DFT results

[HISS] Cd3STe2 (Cmc2_1, No. 36): calculated smallest valence-to-conduction band gap at the same k-point = 2.068 eV
[r2SCAN] CuBSSe (I2_12_12_1, No. 24): density ρ = 4.995 g/cc, average nearest-neighbor distance = 2.067 Å, unit cell dimension a = 5.033 Å, b-axis lattice constant = 5.236 Å, unit-cell edge length c = 9.354 Å, mean distance d_avg of the 4 nearest atoms from the B site = 2.017 Å
[HSE06] Pb2SeTe (P4/nmm, No. 129): calculated smallest valence-to-conduction band gap at the same k-point = 0.811 eV [experimental value: PbSe0.5Te0.5 (alloy, Fm-3m): band gap 0.3 eV (300 K, optical gap)]
[AM05] KNa3Te2 (P-4m2, No. 115) (remark: doubtful): hole conductivity effective mass (directional harmonic mean) = 0.919 m_e
[r2SCAN] Li2AgAuSnS4 (I222, No. 23): density ρ = 4.763 g/cc, average nearest-neighbor distance = 2.489 Å, unit cell dimension a = 5.993 Å, b-axis lattice constant = 6.280 Å, unit-cell edge length c = 10.48 Å, mean distance d_avg of the 4 nearest atoms from the Sn site = 2.418 Å
[PET-OMat-S (machine-learned potential)] Y3LuZn2In2 (P-4m2, No. 115): B0 = 60 GPa
[PET-OMAD-S (machine-learned potential)] KZnSb (P4/nmm, No. 129): Hill-averaged shear modulus GH = 14.15 GPa, modulus of elasticity (Hill average) = 35.49 GPa, elastic stiffness coefficient c11 = 48.64 GPa, elastic stiffness coefficient c12 = 11.97 GPa, elastic stiffness coefficient c13 = 15.82 GPa, elastic stiffness coefficient c33 = 33.60 GPa
[HSE06] ZnSnF6 (R-3, No. 148): density ρ = 4.251 g/cc, average nearest-neighbor distance = 1.977 Å, unit cell dimension a = 5.395 Å, unit-cell edge length c = 13.86 Å, mean distance d_avg of the 4 nearest atoms from the Zn site = 2.033 Å [experimental value: a = 5.216, c = 13.801 Å (powder)]
[r2SCAN] KNa2MgH5 (Immm, No. 71): CBM effective mass = 0.54 m_e
[revTPSS] Cr2Mn3Al (P4/mmm), -1.5% biaxial strain in the (001) plane: DOS within ~0.2 eV of EF = 0.609 states/eV per atom, strain-induced change in total energy = 9.213 meV atom⁻¹, average in-plane stress (tensile positive) = -8.239 GPa
[SevenNet-l3i5 (machine-learned potential)] AuAgCu (Imm2, No. 44) (remark: doubtful: it relaxed to a cell whose proportions differ from the given one's by over 8%): V/N = 16.1 Å^3/atom
[GW (G₀W₀@PBEsol)] tetragonal scheelite BiVO4, -2% biaxial strain in the (001) plane: calculated smallest valence-to-conduction band gap at the same k-point = 3.591 eV